DFT results

When a (110)-oriented surface of Ti3NSe [Cmcm] (9.2 Å film) is calculated with DFT-PBEsol, the density of states within about 0.2 eV of the Fermi level is 0.640 states/eV per atom.
When the (10-10) surface of Mg2Cu3P [P63/mmc] (8.6 Å film) is calculated with DFT-PBEsol, the density of states within about 0.2 eV of the Fermi level is 0.218 states/eV per atom.
We ran N12 on the (100) surface of TaNiGe [Pnma] (9.3 Å film) and found that its density of states within about 0.2 eV of the Fermi level is 0.929 states/eV per atom.
When a (001)-oriented surface of Zr8Si [I4/mmm] (8.4 Å film) is calculated with rMS-RPBEl, the density of states within about 0.2 eV of the Fermi level is 1.352 states/eV per atom.
We ran DFT-r2SCAN on a (100)-oriented surface of Co2Ni8Zn [C2/m] (6.1 Å film) and found that its density of states within about 0.2 eV of the Fermi level is 0.959 states/eV per atom, its spin polarisation near the Fermi level is -71.85 % and its largest spin moment on one atom is 2.195 μB.
When the (110) surface of W3MoCr2 [P4/mmm] (8.6 Å film) is calculated with DFT-HSE06, the density of states within about 0.2 eV of the Fermi level is 0.589 states/eV per atom.
When a (100)-oriented surface of Sr2Pt2Pd2P3 [I-4m2] (6.3 Å film) is calculated with DFT-PBEsol, the density of states within about 0.2 eV of the Fermi level is 0.526 states/eV per atom.
When a (100)-oriented slab of La2IrGe (about 11 Å thick (on the ordered crystal's own axes), with Sc for the outermost La) is calculated with DFT-PBEsol, the density of states within about 0.2 eV of the Fermi level is 1.097 states/eV per atom.
We ran DFT-r2SCAN on a (100)-oriented slab of TaCoNi2 (about 7 Å thick, with Ru for the outermost Co) and found that its density of states within about 0.2 eV of the Fermi level is 0.952 states/eV per atom.
We ran DFT-r2SCAN on a (101) film of Mg3Zr4 (about 9 Å thick ({771} on the underlying cubic axes), with Cd for the outermost Mg) and found that its density of states within about 0.2 eV of the Fermi level is 1.012 states/eV per atom.
We ran r2SCAN+rVV10 on a (11-20)-oriented surface of CoAg2Cu [R3m] (8.1 Å film) and found that its density of states within about 0.2 eV of the Fermi level is 0.413 states/eV per atom, its spin polarisation near the Fermi level is -27.60 % and its largest spin moment on one atom is 2.053 μB.
When a (010)-oriented slab of Ba3SnCl2 (about 10 Å thick (on the ordered crystal's own axes), with Pb for the outermost Ba) is calculated with DFT-PBEsol, the density of states within about 0.2 eV of the Fermi level is 0.305 states/eV per atom.
We ran DFT-r2SCAN on a (100)-oriented surface of MgPd2 [Pnma] (10.9 Å film) and found that its density of states within about 0.2 eV of the Fermi level is 0.370 states/eV per atom.
When the (110) surface of Y5Sc4Rh4 [I4/m] (8.3 Å film) is calculated with HISS, the density of states within about 0.2 eV of the Fermi level is 0.786 states/eV per atom.
When a (010)-oriented surface of Co3PdNi6 [P2_1/m] (7.0 Å film) is calculated with AM05, the density of states within about 0.2 eV of the Fermi level is 1.339 states/eV per atom, the spin polarisation near the Fermi level is -80.55 % and the largest spin moment on one atom is 1.904 μB.
We ran DFT-r2SCAN on a (10-10)-oriented surface of BaCu2Al [P6_3/mmc] (3.7 Å film) (remark: doubtful) and found that its density of states within about 0.2 eV of the Fermi level is 0.792 states/eV per atom.
We ran DFT-r2SCAN on a (110)-oriented surface of Hf3TaNi2 [Fmm2] (8.8 Å film) and found that its density of states within about 0.2 eV of the Fermi level is 0.996 states/eV per atom.
When Mn5Ni [P-62m] is calculated with DFT-r2SCAN, the density of states within about 0.2 eV of the Fermi level is 1.244 states/eV per atom, the shear modulus (Hill average) is 110.1 GPa, the Young's modulus (Hill average) is 294.6 GPa, the elastic constant C11 is 434.9 GPa, the elastic constant C12 is 279.1 GPa and the elastic constant C13 is 184.6 GPa.
When a (100)-oriented surface of SrNi2Si2N [I4/mmm] (9.5 Å film) is calculated with DFT-r2SCAN, the density of states within about 0.2 eV of the Fermi level is 0.455 states/eV per atom.
When a (110)-oriented surface of V8Mo3 [C2/m] (7.9 Å film) is calculated with DFT-PBEsol, the density of states within about 0.2 eV of the Fermi level is 1.171 states/eV per atom.
We ran r2SCAN+rVV10 on the (100) surface of NiAgCu2 [I4/mmm] (5.6 Å film) (remark: doubtful) and found that its density of states within about 0.2 eV of the Fermi level is 0.510 states/eV per atom.
We ran MGGAC on NiPt [P3m1] and found that its density of states within about 0.2 eV of the Fermi level is 0.677 states/eV per atom, its spin polarisation near the Fermi level is -47.74 % and its largest spin moment on one atom is 1.151 μB. When Ni0.5Pt0.5 (alloy, Fm-3m) is measured, the ordered moment is 0.28 μB (for Ni, magnetic diffuse neutron scattering).
We ran HISS+SOC on Ir2AuSi2 [I4/mmm] and found that its density of states within about 0.2 eV of the Fermi level is 0.127 states/eV per atom.
When a (001)-oriented surface of GaAl2PAs2 [Immm] (11.3 Å film) is calculated with DFT (LDA), the density of states within about 0.2 eV of the Fermi level is 0.299 states/eV per atom.
When a (100)-oriented surface of Ag2Zn3Ga2 [C2/m] (8.6 Å film) is calculated with DFT (LDA) (remark: doubtful), the density of states within about 0.2 eV of the Fermi level is 0.322 states/eV per atom.
We ran DFT-PBEsol on a (11-20)-oriented surface of ZrCuSn [P-6m2] (4.4 Å film) and found that its density of states within about 0.2 eV of the Fermi level is 0.820 states/eV per atom.
We ran DFT-r2SCAN on TiCoNiCu [P4mm] and found that its density of states within about 0.2 eV of the Fermi level is 0.334 states/eV per atom, its mean Fermi velocity is 3.809 10⁵ m/s, its spin polarisation near the Fermi level is 0.71 % and its largest spin moment on one atom is 1.152 μB.
We ran r2SCAN+SOC on Mg4PtPdGe2 [P-6m2] and found that its density of states within about 0.2 eV of the Fermi level is 0.221 states/eV per atom.
We ran WC on the (110) surface of VRuCoGa [F-43m] (6.2 Å film) and found that its density of states within about 0.2 eV of the Fermi level is 0.829 states/eV per atom and its largest spin moment on one atom is 0.011 μB.
When WCoPt [Imm2] is calculated with DFT (LDA), the density of states within about 0.2 eV of the Fermi level is 0.797 states/eV per atom and the mean Fermi velocity is 3.937 10⁵ m/s.
We ran r2SCAN+SOC on Y3Bi2S [P-3m1] and found that its density of states within about 0.2 eV of the Fermi level is 0.325 states/eV per atom.
When the (101) surface of Nb4MoGe3 [I4/mcm] (4.5 Å film) is calculated with DFT-HSE06, the density of states within about 0.2 eV of the Fermi level is 0.462 states/eV per atom.